{"compound": "X1-erbium monosilicate", "method": "DFT-r2SCAN", "static relative permittivity": 12.6}
{"compound": "Rb3Sc2AlF12", "space_group": "P-1", "method": "DFT-r2SCAN", "static relative permittivity": 5.9}
{"compound": "Hf3SnO8", "space_group": "P2", "method": "DFT-r2SCAN", "static relative permittivity": 18.6, "experiment": "Hf3SnO8 (alloy, Pbcn): static permittivity = 13 (dielectric measurement)"}
{"compound": "LuHfTaO6", "space_group": "P212121", "method": "DFT-HSE06", "static relative permittivity": 24.6}
{"compound": "langasite-type STGS", "method": "DFT-HSE06", "static relative permittivity": 13.4, "experiment": "static permittivity = 17.9 (Ca3Ga2Ge4O14 type, single crystal, along c)"}
{"compound": "Sr2MoO5", "space_group": "P1", "method": "DFT-HSE06", "static relative permittivity": 9.6}
{"compound": "ScGaO3", "space_group": "Pna21", "method": "DFT-r2SCAN", "static relative permittivity": 14.9}
{"compound": "orthorhombic LuAP", "method": "DFT-HSE06", "static relative permittivity": 15.7, "experiment": "LuAlO3 (orthorhombic, Pnma): static permittivity = 12 (film, accumulation capacitance)"}
{"compound": "RaHfN2", "space_group": "Pna21", "method": "DFT-r2SCAN", "static relative permittivity": 13.5}
{"compound": "AcNbO4", "space_group": "I41/a", "method": "DFT-r2SCAN", "static relative permittivity": 14.4}
{"compound": "LaHfTaO6", "space_group": "Pna21", "method": "DFT-HSE06", "static relative permittivity": 24.4}
{"compound": "Y2MgZrO6", "space_group": "P21/c", "method": "DFT-r2SCAN", "static relative permittivity": 22.8}
{"compound": "strontium sulfate", "space_group": "P21/c", "method": "DFT-HSE06", "static relative permittivity": 10.3, "experiment": "SrSO4 (celestine, Pnma): static permittivity = 8.3 (single crystal, principal axis 3)"}
{"compound": "scandium aluminate", "space_group": "R3c", "method": "DFT-HSE06", "static relative permittivity": 14.2}
{"compound": "Ag15Ge2P15N32", "space_group": "P1", "method": "r²SCANh", "static relative permittivity": 15.2}
{"compound": "Sr7PbCu16O24", "space_group": "Pmmm", "method": "r²SCAN+U, with HSE06's ε∞", "static relative permittivity": 13.7}